Calculated properties

| Crystal | Space group | Case | experimental value | Theory | Remark | Result |
|---|---|---|---|---|---|---|
| Pb₄SSe₂Te | R3m, #160 | pressurized to 1.5 GPa | - | r²SCAN | - | V/N 29.2 Å³ per atom |
| MgMnNi₄Au₂N₂ | I4/mmm, #139 | under biaxial strain of -1% in the (100) plane | - | HSE | not the ground state; doubtful | V/N 11.9 Å³ per atom |
| TiCuB | Cmcm, #63 | - | - | GGA-PBEsol | - | V/N 10.6 Å³ per atom |
| WSbO₄ | Pnc2, #30 | - | - | HSE | - | density of states within about 0.4 eV of the Fermi energy 0.236 states/eV per atom |
| Zr₃S₂Se₄ | P3̄m1, #164 | - | - | LAK | - | calculated E_gap 0.74 eV |
| CsKNaSb | P-3m1 | -4.5% uniaxial strain along [11-20], other dimensions held | - | DD-r²SCANH | - | calculated minimum direct band gap 1.433 eV |
| LiNbSe₃ | R3c, #161 | - | - | r²SCAN | - | E_form -0.92 eV per atom |
| IrCuAl₄ | C2/m, #12 | - | - | GGA-PBEsol | - | E_form -0.39 eV per atom |
| Cs₄BiSb₃N₄ | Cm, #8 | - | - | HSE | doubtful: it relaxed to a cell whose proportions differ from the given one's by over 8% | E_form -0.22 eV per atom |
| BaLaCuO₄ | I4mm, #107 | - | - | MACE-MPA-0 (machine-learned potential) | without LO-TO splitting | ω_max(Γ) 519 cm⁻¹ |
| HfSnO4 | Cmmm | -1.5% biaxial strain in the (001) plane | - | r²SCAN | - | min. optical phonon freq. at Γ (imag. as negative) 106.5 cm⁻¹; average κ_L at room temperature 33.74 W m⁻¹ K⁻¹; directionally averaged lattice thermal conductivity at room temperature without isotope scattering 34.38 W m⁻¹ K⁻¹ |
| NbRuCu | I4mm, #107 | - | - | GGA-PBEsol | - | resistivity ρ at 300 K 69.2 μΩ cm |
| cubic NiP2 | Pa-3 | - | NiP2 (C2/c): volume 14.50 Å³/atom (diffraction) | GGA-PBEsol | - | V/N 13.1 Å³ per atom |
| NbCu2Al3 | P4/mmm | on the lattice of NbPd2Al3 | - | GGA-PBEsol | - | c-axis resistivity scaling figure of merit (ρ_0λ) 11.67 10⁻¹⁶ Ω m² |
| Sr₂Ni₄Si₃Ge | Amm2, #38 | - | - | MACE-MPA-0 (machine-learned potential) | - | polycrystalline transverse sound velocity 2.801 km/s; θ_D from elastic constants 357.2 K |
| bismuth oxytelluride (Bi₂O₂Te) | I4/mmm, #139 | - | - | GGA-PBEsol | - | E_form -0.95 eV per atom |
| Ir2Rh2Cu | Cm | at 20 GPa | - | GGA-PBEsol | - | V/N 12.6 Å³ per atom |
| NaC₂O₂ | C2/m, #12 | - | - | OFR2 | - | hole effective mass m_h* harmonically averaged over directions 2.742 m0 |
| Sr₂Cu₃AgTe₄ | C222, #21 | - | - | PET-OMat-S (machine-learned potential) | - | frequency of the highest optical mode at Γ in the computed cell 142.9 cm⁻¹ |
| PdAuNiSn₂ | P3m1, #156 | +1% biaxial (101̄0) strain at constant perpendicular cell length | - | HSE | without LO-TO splitting | ω_max(Γ) 202 cm⁻¹ |
| Hf₄Te₃Se | I4mm, #107 | - | - | rVV10 | - | density of states within about 0.4 eV of the Fermi energy 0.686 states/eV per atom; arithmetic mean of the Voigt and Reuss shear moduli 30.63 GPa; aggregate Young's modulus Y (VRH) 75.89 GPa; frequency of the highest optical mode at Γ in the computed cell 167.9 cm⁻¹; energy of mixing ΔE_mix (reference states: HfTe and HfSe, both in space group P4/nmm) 10.21 meV/atom; VRH Poisson's ratio 0.239 |
| Ru₂PtIn | I4/mmm, #139 | - | - | GGA-PBEsol | - | density of states within about 0.2 eV of the Fermi energy 0.986 states/eV per atom; mean carrier speed at the Fermi energy 3.010 10⁵ m/s; arithmetic mean of the Voigt and Reuss shear moduli 100.8 GPa; aggregate Young's modulus Y (VRH) 265.5 GPa; C11 352.3 GPa; C12 170.7 GPa |
| TlK₂InCl₄ | P2/m, #10 | - | - | DFT-LDA | doubtful | hole effective mass m_h* harmonically averaged over directions 2.066 m0 |
| nitrogen (N) | P6₃/mmc, #194 | - | - | DFT-LDA | - | min. optical phonon freq. at Γ (imag. as negative) -61.84 cm⁻¹ |
| Ti2Os | P-3m1 | - | - | DFT-LDA | doubtful | V/N 14.5 Å³ per atom |
| SrInO₆I | P312, #149 | in the RaInO₆I lattice | - | r²SCAN+D3(BJ)-ATM | without LO-TO splitting | ω_max(Γ) 654 cm⁻¹ |
| Ca2PtAu5Al4 | Cmmm | - | - | GGA-PBEsol | - | E_form -0.63 eV per atom |
| α-AgGaO2 | R-3m | +1.5% uniaxial strain along [1-100] | unstrained AgGaO2 (β, Pna21): band gap 2.1 eV | HSE | - | calculated minimum direct band gap 3.464 eV |
| Sr₂PtAl | R3m, #160 | uniaxial [112̄0] strain of +2%, laterally clamped | - | r²SCAN+SOC | - | density of states within about 0.2 eV of the Fermi energy 0.784 states/eV per atom; mean carrier speed at the Fermi energy 4.255 10⁵ m/s |
| Co₅Al₃ | Im3̄m, #229 | - | - | MACE-MPA-0 (machine-learned potential) | - | v_L (polycrystal) 6.746 km/s; polycrystalline transverse sound velocity 3.781 km/s; θ_D from elastic constants 556.4 K |
| Ta₂VCo₃ | R3̄m, #166 | - | - | HSE12s | - | calculated E_gap 0.00 eV |
| NaCdP | P63/mmc | - | - | r²SCAN | - | conduction-band effective mass 0.08 m0 |